Computed values

PBEsol gives the (001) surface plane of Ca2CuAg [Amm2, No. 38] a surface energy of 0.55 J/m².
r²SCAN predicts that Ti3VC4 [Cmmm] has a calculated band gap of 0.00 eV.
r²SCAN predicts that Sc5Se6 [C2/m, No. 12] has a shear modulus of 48 GPa and a Young's modulus of 118 GPa.
r²SCAN gives the (110) surface plane of ZrTi2Co3 [P4/mmm, No. 123] an adsorption energy of CO by r2SCAN of -2.712 eV.
r²SCAN+rVV10 gives the (101) surface of La2GeS [I41/amd] a surface energy of 1.04 J/m².
r²SCAN predicts that CeHf3O8 [P-1, No. 2] has a volume of 12.2 Å³ per atom.
r²SCAN+rVV10 gives hexagonal BN a formation energy of -1.41 eV per atom. Measurements on it find a formation enthalpy of -1.299 eV/atom (powder, 298.15 K, fluorine bomb calorimetry).
r²SCAN gives MgHf16Zr16N32 [R3m, No. 160] (no spin) a formation energy of -1.73 eV per atom.
r²SCAN gives the (10-12) surface plane of AlB2-type ScB2 a work function of 3.87 eV. When ScB2 (P6/mmm) is measured, the work function is 2.9 eV (298 K).
r²SCAN, from the elastic constants predicts that ZnWO4 [P2/c, No. 13] has a longitudinal sound speed of a polycrystal of 5.48 km/s, a shear sound speed of a polycrystal of 2.67 km/s and a Debye temperature from the elastic constants of 398 K.
r²SCAN gives the (121) surface plane of perovskite YCrO3 an adsorption energy of H on an anion of -0.57 eV.
r²SCAN+rVV10 predicts that SrZn2Sb2 [P-3m1] has a magnetic moment of 0.00 μB per atom.